crystal & symmetry & system & experiment & method & result \\
\hline
Fr2Ga2P2O & C2/m & - & - & HSE06 & theoretical Eg^dir 1.876 eV \\
LiIO3 & Pmn2_1 & - & - & DSH & theoretical Eg^dir 5.530 eV; median energy of optical excitations 9.554 eV \\
LiVF6 & Fm-3m & - & - & DD-PBE0 & theoretical Eg^dir 8.008 eV \\
SbSeCl & C2/m & +3% biaxial strain in the (100) plane & - & HISS+SOC & theoretical Eg^dir 2.069 eV \\
α-cristobalite SiO2 & P4_12_12 & +2% biaxial strain in the (110) plane, other dimensions held & unstrained SiO2 (P42/mnm): optical gap = 8.75 eV (single crystal, 290 K, optical absorption threshold) & HSE06 & theoretical Eg^dir 7.313 eV; E(ε) − E(0) 1.752 meV atom⁻¹; direction-averaged in-plane stress σip (positive for tension) 0.919 GPa \\
TiSe2 & Pbcn & - & TiSe2 (P-3c1): band gap = 0.11 eV (film, 2 layers, 10 K, ARPES) & HSE06 & theoretical Eg^dir 0.628 eV \\
SrTa2O6 & P-31m & - & SrTa2O6 (orthorhombic, Pnma): band gap = 4.4 eV & HSE06 & theoretical Eg^dir 5.532 eV \\
Ca2ScTaO6 & P4/mmm & - & - & r2SCAN & theoretical Eg^dir 3.401 eV \\
CaZn3SeTe3 & R3m & -1.6% biaxial strain in the (0001) plane & - & PBEsol+D3(BJ) & theoretical Eg^dir 1.250 eV \\
InGa3P2As2 & Pm & - & - & HSE06 & theoretical Eg^dir 1.114 eV \\
Pb3Hg3SeTe5 & Pmm2 & - & - & r2SCAN & theoretical Eg^dir 0.786 eV \\
WSTe & R3m & at 3 GPa & - & rev-vdW-DF2 & theoretical Eg^dir 1.411 eV \\
Na3BiS4 & I-43m & - & - & HSE06 & theoretical Eg^dir 2.006 eV \\
BaBi2Al2O7 & R32 & - & - & HSE06 & theoretical Eg^dir 4.785 eV \\
CaMgSi2N4 & I-4 & - & - & B3PW91 & theoretical Eg^dir 5.695 eV \\
CsTlGeCl5Br & Imm2 & - & - & HSE06 & theoretical Eg^dir 2.934 eV \\